Benchmark for UReB3 (P63/mmc)

Lattice constant a: calculated: r2SCAN 5.061 Å | measured: 5.083 Å (diffraction)
Lattice constant c: calculated: r2SCAN 5.097 Å | measured: 5.095 Å (diffraction)
Volume: calculated: mBEEF 10.97 Å³/atom; optB86b-vdW 11.33 Å³/atom; LDA+SOC 10.96 Å³/atom; PBE 11.38 Å³/atom; SevenNet-l3i5 (machine-learned potential) 11.41 Å³/atom; MACE-MPA-0 (machine-learned potential) 11.47 Å³/atom; PBEsol 11.12 Å³/atom; r2SCAN 11.33 Å³/atom; rMS-RPBEl 11.2 Å³/atom; r²SCAN+SOC 11.33 Å³/atom; HSE06 11.1 Å³/atom | measured: 11.40 Å³/atom (diffraction)